DFT results

orthorhombic BaCuF4 [Cmc21] by DFT (PBEsol) => unit-cell edge length a 4.241 Å, lattice parameter b 14.26 Å, lattice parameter c 5.679 Å, mass per unit volume 5.357 g/cm3, mean distance to the closest neighbouring atom 2.088 Å, minimum nearest-neighbour distance 1.946 Å [experimental value: a = 4.476, b = 13.972, c = 5.551 Å (on the paper's own axes)]
orthorhombic WMo3C4 [Imm2], Ti dopant on a W site (TiW), 1 in every 4 substituted by PET-MAD-S 1.6 (machine-learned potential) => ΔE_sub -0.84 eV
AuGa, (001)-oriented film, roughly 9 Å in thickness, outermost Ga sites occupied by Zn by DFT (PBEsol) (remark: doubtful) => mean density of states in a window of roughly ±0.2 eV centred on EF 0.304 states/eV per atom
orthorhombic V2SeS [Pmmn] by DFT (PBEsol) => formation enthalpy -0.85 eV/atom
stishovite (SiO2) [P42/mnm], (100) surface, 14.7 Å film by BKS (force field) => surface energy γ 3.05 J/m² [experimental value: SiO2 (amorphous): mean surface energy = 0.26 J/m² (296 K, total surface energy (enthalpy), heat of solution)]
Ga3PAs2 [P3m1], C substituting for P, under +0.5% of biaxial strain in the (0001) plane ({111} on the underlying cubic axes), 1 in 4 by r2SCAN meta-GGA (remark: doubtful: it includes the strain energy of another functional's geometry) => ΔE_sub 3.48 eV
BeZnSe2 [I-42d], Au substituting for Zn, 1 in 8 by PET-OMat-S (machine-learned potential) => ΔE_sub 1.86 eV
Bh CoPt [P-6m2] by r2SCAN meta-GGA => formation enthalpy -0.06 eV/atom [experimental value: CoPt (P4/mmm): formation enthalpy = -25 kJ/mol, or -0.13 eV/atom (thermochemical compilation)]
monoclinic Na2BiSbO4(100) slab [C2], slab thickness = 8.8 Å by PBE+D3 => electron affinity χ 3.75 eV
CdI2-type MgCl2, neutral Cl self-interstitial (Cl_i), biaxially strained by +1% in the (0001) plane, cell of 72 atoms by rVV10 => maximum change in position of a host atom 0.320 Å
monoclinic CaMg7O2F12 [Pm] by DFT (PBEsol) => formation enthalpy -3.40 eV/atom
GeSiO4 [C2221], (110) surface, 15.0 Å film by SevenNet-l3i5 (machine-learned potential) => surface energy γ 0.89 J/m²
orthorhombic NbMoIr2Si2 [Pmc21] by SevenNet-l3i5 (machine-learned potential) => formation enthalpy -0.72 eV/atom
monoclinic GdGaO3(001) slab [C2/m], slab thickness = 17.3 Å by DFT (PBEsol) => surface energy γ 1.82 J/m²
SnBiSbTe4, sheet by optB88-vdW => ionization energy 4.41 eV
tetragonal Ta3Mo3N4 [P4mm] by DFT (PBEsol) => mean density of states in a window of roughly ±0.2 eV centred on EF 0.331 states/eV per atom